According to r2SCAN, La₂H₄S in R3̄m has an occupied S 3p band center relative to the valence band maximum of -2.19 eV.
At the r2SCAN level, Mg5Ag in P-62m shows a ħω_p of 5.84 eV, a vF,rms of 10.0 ×10⁵ m/s, an electrical resistivity times electron MFP of 15.2 ×10⁻¹⁶ Ω m², a ħω_p,min of 5.47 eV, a ħω_p (max) of 6.52 eV and a ρ × λ (best axis) of 12.8 ×10⁻¹⁶ Ω m².
At the r2SCAN+U level, Cr₂MnSbO₈ in Cmmm shows a volume-normalized absorption cross section of a small nanosphere in water (400–700 nm) of 4.2 μm²/μm³ and a volume-normalized absorption cross section of a small nanosphere in water (700–1350 nm) of 4.0 μm²/μm³.
According to r2SCAN+rVV10, NpLiSbS₄ in Imma has a theoretical electronic band gap of 0.44 eV.
According to r2SCAN, Ni₄GeSi in Pnma has an average partial charge on nickel by Bader partitioning of -0.15 e, an average partial charge on germanium by Bader partitioning of 0.08 e and an average partial charge on silicon by Bader partitioning of 0.53 e.
At the r2SCAN level, PdY₆As₂Se₃ in C2/m (remark: metallic, and in good metals electrons carry most of the heat) shows a ratio of bulk modulus to shear modulus of 1.79, a longitudinal sound velocity of 4.80 km s⁻¹, a shear sound velocity of 2.71 km s⁻¹, an average acoustic velocity of 3.02 km s⁻¹, a Debye temperature θD of 310 K and a lower limit of lattice thermal conductivity of 0.68 W/(m·K).
According to r2SCAN, K₂B₁₀O₁₄(OH)₄·H₂O in P1̄ has a V/N of 10.5 Å3/atom. In experiments on it, the volume is 10.44 Å³/atom (100 K, diffraction).
According to r2SCAN, Ir₂Y₂Ca in P4/mbm has a volume-normalized absorption cross section of a small nanosphere in water (400–700 nm) of 15 μm²/μm³ and a volume-normalized absorption cross section of a small nanosphere in water (700–1350 nm) of 5.2 μm²/μm³.
According to r2SCAN, Ni3Pt4Al2 in C2/m has a theoretical electronic band gap of 0.00 eV.
According to r2SCAN+U shifted to the HSE06 gap, VCaBaF₇ in P2₁/c has a refractive index at 589 nm in a direction 21° from the a axis of 1.52, a refractive index nb at 589 nm of 1.53 and a 589 nm refractive index for polarization 23° off the c-axis of 1.54.
At the r2SCAN level, Zn₃Au₈Ag₂ in Cmmm shows an interband ε2 averaged over 800–2500 nm of 40.
At the r2SCAN level, Rh2NiAl in P4/mmm shows a Fermi-level density of states of 0.88 per eV per atom.